Pb<sub>2</sub>Nb<sub>2</sub>O<sub>3</sub>(SeO<sub>3</sub>)<sub>4</sub> in C2/c by AM05 -> volume 16 Å³ per atom [experiment: volume 15.45 Å³/atom (293 K, diffraction)]
B1 lanthanum mononitride by PBE -> formation energy -1.3 eV per atom [experiment: formation enthalpy -72 kcal/mol (298 K)]
K2Mg(CO3)2 in R-3m by B3LYP -> calculated least direct gap 6.44 eV
bixbyite-type dithulium trisulfide by r²SCAN+D4 -> lattice constant a 12.452 Å [experiment: a = 12.449 Å (θ, Mn2O3 type)]
Ba<sub>2</sub>BiInSe<sub>5</sub> in Cmc2<sub>1</sub> by r2SCAN -> volume 31 Å³ per atom [experiment: volume 30.29 Å³/atom (293 K, diffraction)]
OsSe2 in Pa-3 by r²SCANh -> volume 18 Å³ per atom [experiment: volume 17.52 Å³/atom (diffraction)]
rock-salt SrTe in Fm-3m by HSE06+D3 -> calculated band gap 2.3 eV [experiment: smallest direct gap 3.6 eV (optical spectroscopy)]
Cu<sub>2</sub>O(SO<sub>4</sub>) (copper(II) oxysulfate) in C2/m by rVV10 (remark: in its own antiferromagnetic order) -> net magnetic moment 0.0 μB per atom [experiment: CuS0.5O2.5 (alloy, C2/m): saturation moment per atom 0.0575 μB (along b, 1.5 K, neutron diffraction)]
orthorhombic YFO by PBE0 -> formation energy -2.8 eV per atom
GdVO4 in I41/amd by vdW-DF2 -> elastic constant C33 264 GPa, elastic constant C44 41.9 GPa, elastic constant C66 15.0 GPa
TlTaS<sub>3</sub> in Pnma by r2SCAN -> volume 24 Å³ per atom [experiment: volume 22.97 Å³/atom (diffraction)]
Fe3Al2Si3O12 in Ia-3d by optB86b-vdW -> lattice constant a 11.554 Å [experiment: a = 11.526 Å (almandine)]
Cs<sub>3</sub>Nb<sub>2</sub>AsSe<sub>11</sub> in Cc by PBEsol -> volume 31 Å³ per atom [experiment: volume 31.08 Å³/atom (diffraction)]
NaNO2 in Imm2 by RPBE (remark: the highest polar mode's) -> TO phonon at Γ 1295 cm⁻¹
portlandite (hydrated lime) by LDA (remark: the highest of several in any direction) -> LO phonon at Γ 3651 cm⁻¹
chalcopyrite zinc silicon diphosphide by PBEsol -> elastic constant C33 142 GPa, elastic constant C44 71.7 GPa, elastic constant C66 70.2 GPa
pyrite-type silicon diphosphide in Pa-3 by r²SCAN-L -> lattice constant a 5.728 Å [experiment: a = 5.691 Å (diffraction)]
rutile-type magnesium dihydride, based on the r2SCAN crystal structure by HSE06 -> calculated least direct gap 5.79 eV
zinc-blende HgSe in F-43m by optB86b-vdW -> volume 30 Å³ per atom [experiment: volume 27.98 Å³/atom (diffraction)]
scandium orthoaluminate perovskite in Pnma by r²SCAN0 -> volume 9 Å³ per atom [experiment: volume 9.30 Å³/atom (293 K, diffraction)]
Ti4O7 in P-1 by r2SCAN -> cohesive energy 6.78 eV per atom [experiment: cohesive energy 6.5843 eV per atom (triclinic, 0 K)]
Na<sub>2</sub>Ta<sub>4</sub>O<sub>11</sub> in R-3c, based on the r2SCAN crystal structure by evGW0 -> calculated band gap 5.6 eV [experiment: band gap 4.1 eV (powder, UV-vis diffuse reflectance)]
trirutile cobalt(II) antimonate by revTPSS -> spin moment of Co 2.53 μB [experiment: ordered moment 3.3 μB (powder, for Co, neutron diffraction)]
CsCl-type CsBr in Pm-3m by r²SCAN+rVV10 -> cohesive energy 3.19 eV per atom [experiment: cohesive energy 141.9 kcal/mol, or 3.077 eV per atom]